Simulation summary

## lead sulfide Pb<sub>6</sub>S<sub>5</sub> (space group No. 12), -1% biaxial strain in the (001) plane
revTPSS results
near-Fermi-level density of states (DOS, window half-width ≈ 0.4 eV): 0.191 states/eV per atom

## Tl2ZnSiTe4 (space group I-42m)
SevenNet-0 (machine-learned potential) results
heat of formation: -0.32 eV/atom

## barium manganese tungsten oxide BaMnWO<sub>6</sub> (space group No. 149)
PBEsol results
m<sub>h</sub>* (harmonic average over directions): 1.713 m₀
Voigt–Reuss–Hill shear modulus: 40.91 GPa
Hill Young's modulus E<sub>H</sub>: 108.2 GPa
elastic constant C<sub>11</sub>: 210.1 GPa
elastic constant C<sub>12</sub>: 100.4 GPa
elastic constant C<sub>13</sub>: 60.01 GPa

## Rh<sub>3</sub>P<sub>3</sub>I<sub>5</sub>Cl (space group No. 157)
LDA results
volume: 23.7 Å³ per atom

## lanthanum manganese germanide LaMn<sub>2</sub>Ge<sub>2</sub> (space group No. 69)
HSE06 results
near-Fermi-level density of states (DOS, window half-width ≈ 0.4 eV): 0.272 states/eV per atom
spin polarisation in the vicinity of the Fermi level: -28.69 %
maximum atom-resolved spin moment: 4.285 μB
observed: LaMn2Ge2 (I4/mmm): ordered moment = 3 μB (for Mn, 2 K, neutron diffraction)

## Mg<sub>3</sub>S<sub>2</sub>Se (space group No. 9)
HSE06+BSE results
real part of the complex refractive index at 589 nm with excitonic effects: 2.253

## Al<sub>3</sub>NAs<sub>2</sub> (space group No. 119), +3% biaxial strain in the (001) plane
PET-MAD-S 1.6+D3(BJ) (machine-learned potential) results
volume: 18.1 Å³ per atom

## MgCd<sub>3</sub>TeS<sub>2</sub>Se (space group No. 6)
r2SCAN results
ρ<sub>calc</sub>: 4.698 g/cm^3
mean nearest-neighbor separation: 2.554 Å
lattice constant a: 6.987 Å
cell length b: 4.310 Å
length of lattice vector c: 7.421 Å
cell angle beta (conventional cell): 90.28 deg

## HfMo2N (space group Cmmm)
HSE03 results
remark: without LO-TO splitting
maximum zone-center phonon frequency (no LO-TO splitting): 580 cm⁻¹

## In<sub>2</sub>GaP<sub>2</sub>Bi (space group No. 8)
HSE06 results
near-Fermi-level density of states (DOS, window half-width ≈ 0.2 eV): 0.016 states/eV per atom

## LaNbO<sub>4</sub> (lanthanum orthoniobate) (space group No. 36)
DD-r2SCANH results
computed direct band gap: 5.253 eV
observed: LaNbO4 (monoclinic fergusonite, C2/c): band gap = 4.35 eV (powder, UV-vis diffuse reflectance)

## SrNiGaGe2 (space group I4mm)
BLYP results
volume: 21.1 Å³ per atom

## sodium bismuth sulfide Na<sub>3</sub>BiS<sub>4</sub> (space group No. 121), on the lattice of Ag3BiS4
HSE06 results
computed band gap: 2.57 eV

## BaLaPd2P2 (space group P-3m1), at 3 GPa
WC results
near-Fermi-level density of states (DOS, window half-width ≈ 0.2 eV): 0.263 states/eV per atom

## BaNi<sub>2</sub>Ge<sub>2</sub>O<sub>7</sub> (space group No. 139)
HSE06 results
remark: not the ground state
total magnetic moment per atom: 0.33 μ_B/atom

## BeCd3S3Se (space group P3m1), at 1 GPa
PBEsol results
remark: doubtful
average ε<sub>∞</sub>: 6.394
direction-averaged n(0): 2.529

## TiGeSi<sub>2</sub>O<sub>8</sub> (space group No. 71), +1.6% biaxial strain in the (001) plane
r2SCAN results
min. optical phonon freq. at Γ (imag. as negative): 126.8 cm⁻¹
average ε<sub>∞</sub>: 4.446
direction-averaged n(0): 2.109

## NaAg<sub>2</sub>BiBr<sub>3</sub>Cl<sub>3</sub> (space group No. 1)
PBEsol results
computed band gap: 2.27 eV

## CsNaSe (space group P4/nmm)
GAM results
remark: without LO-TO splitting
maximum zone-center phonon frequency (no LO-TO splitting): 167 cm⁻¹

## CdPbBi₂ (space group I-42d)
r2SCAN results
min. optical phonon freq. at Γ (imag. as negative): 12.32 cm⁻¹

## TiNbWN3 (space group P-6)
HSE06 results
computed band gap: 0.00 eV

## ZrPtS3Te (space group P3m1), -0.5% biaxial strain in the (0001) plane
rVV10 results
min. optical phonon freq. at Γ (imag. as negative): 28.11 cm⁻¹

## NaLi2ScP2 (space group P-3m1)
PBEsol+SOC results
remark: doubtful: the gap is so narrow that the bands may be inverted
CBM effective mass: 0.54 m₀

## Mg<sub>2</sub>Zn<sub>2</sub>STe<sub>3</sub> (space group No. 8)
r2SCAN results
remark: without LO-TO splitting
maximum zone-center phonon frequency (no LO-TO splitting): 342 cm⁻¹